At the r2SCAN level, NbVRu₃Ge₂ (R3m) (superlattice period 2 + 2) shows an average volume per atom of 15.2 Å^3/atom.
At the HSE06 level, Ru2P2SeS (P-1) (4 + 4 superlattice) shows a mass density of 6.772 g cm⁻³, an average nearest-neighbor distance of 2.295 angstrom, a length of lattice vector a of 5.779 angstrom, a lattice parameter b of 5.863 angstrom, a lattice parameter c of 11.66 angstrom and an average nearest-neighbor distance around Se (CN = 4) of 2.378 angstrom.
At the r2SCAN level, A15 Mo₃Ga (remark: doubtful: the k-mesh, or the interpolation on it, may be too coarse) shows a density of states within about 0.4 eV of the Fermi energy of 0.438 states/eV per atom.
According to HSE06, SrLiSbTe₃ (P2₁/m) has an average volume per atom of 31.9 Å^3/atom.
According to r2SCAN, ZrTiTa2Co2 (Cmme) (2 + 2 superlattice) has an average nearest-neighbor distance around Ti (CN = 15) of 2.959 angstrom.
At the HSE06 level, BaSrNi₂S₆ (P-3m1) (superlattice period 2 + 2) (remark: doubtful) shows a theoretical band gap Eg of 0.54 eV.
In experiments on ZrSi (Pnma), the volume is 17.41 Å³/atom (diffraction). According to PET-MAD-S 1.6 (machine-learned potential), FeB-type zirconium monosilicide has an average volume per atom of 17.7 Å^3/atom.
According to EAM (force field), Fe₃Ni (C2/m) has an average volume per atom of 11.5 Å^3/atom.